Calculated properties

crystal; symmetry; experimental value; theory; remark; result
Rh6CuGa5; Cmmm; -; r²SCAN; metallic, and in good metals electrons carry most of the heat; "ratio of bulk modulus to shear modulus 2.41; longitudinal wave speed c_L 5.58 km/s; transverse sound velocity 2.88 km/s; Debye-averaged speed of sound 3.23 km/s; Debye temperature 405 K; minimum lattice thermal conductivity κ_min 1.1 W/mK"
La2AgSi; P21/m; -; r²SCAN; metallic, and in good metals electrons carry most of the heat; "ratio of bulk modulus to shear modulus 2.41; longitudinal wave speed c_L 3.76 km/s; transverse sound velocity 1.94 km/s; Debye-averaged speed of sound 2.18 km/s; Debye temperature 214 K; minimum lattice thermal conductivity κ_min 0.46 W/mK"
Ba3Zr2S6; R-3c; -; r2SCAN+rVV10; -; "modulus of elasticity in shear 34.6 GPa; Young's modulus 87.3 GPa; ν 0.26; theoretical density 4.67 g cm⁻³; hydrostatic bulk modulus 60.4 GPa; Ranganathan–Ostoja-Starzewski anisotropy index 0.14"
KAl2Br7; P21/c; volume = 34.86 Å³/atom (diffraction); r2SCAN+rVV10; -; V/N 33 Å³ per atom
La2AgSn; P21/m; -; r²SCAN; -; formation energy from the elements -0.6 eV per atom
Ca6Ga2Sb; Immm; -; r²SCAN; -; interstitial electron count per f.u. 0.49
PdBi2; I4/mmm; -; r2SCAN+rVV10; -; "L* (CIELAB colour) 82; colour parameter a* -1; yellowness (b*) -1; colour coordinate C* (CIELAB) 1"
Li4CrPaO6; C2; -; r2SCAN+U; -; magnetic moment 0.0 μB/atom
Ca2LaSc; P4mm; -; r²SCAN; -; "ε′(633 nm) -9.0; imaginary permittivity ε″ at 633 nm 12"
Sr4YMg5; P4/mmm; -; r²SCAN; metallic, and in good metals electrons carry most of the heat; "ratio of bulk modulus to shear modulus 1.61; longitudinal wave speed c_L 4.03 km/s; transverse sound velocity 2.35 km/s; Debye-averaged speed of sound 2.61 km/s; Debye temperature 238 K; minimum lattice thermal conductivity κ_min 0.46 W/mK"
Ti5CrFe4; P4/mmm; -; r²SCAN; -; "principal EFG component V_zz at the Cr site 3.33 ×10²¹ V/m²; electric field gradient asymmetry η at the chromium nucleus 0.00; size of the Cr NMR quadrupolar coupling C_Q 12.1 MHz; maximum chromium nuclear quadrupole resonance (NQR) frequency 6.04 MHz"
FeAlTiO5; Cmc21; -; r2SCAN+U shifted to the HSE06 gap; -; "direct optical absorption onset E_onset at 1 μm⁻¹ 3.90 eV; calculated absorption onset relative to the band gap 0.21 eV; direct optical absorption onset E_onset at 10 μm⁻¹ 4.28 eV; direct-transition absorption coefficient α(589 nm) 0.00 per μm; limiting efficiency of a 0.5-micrometre-thick solar cell based on the direct absorption spectrum 0.1 %"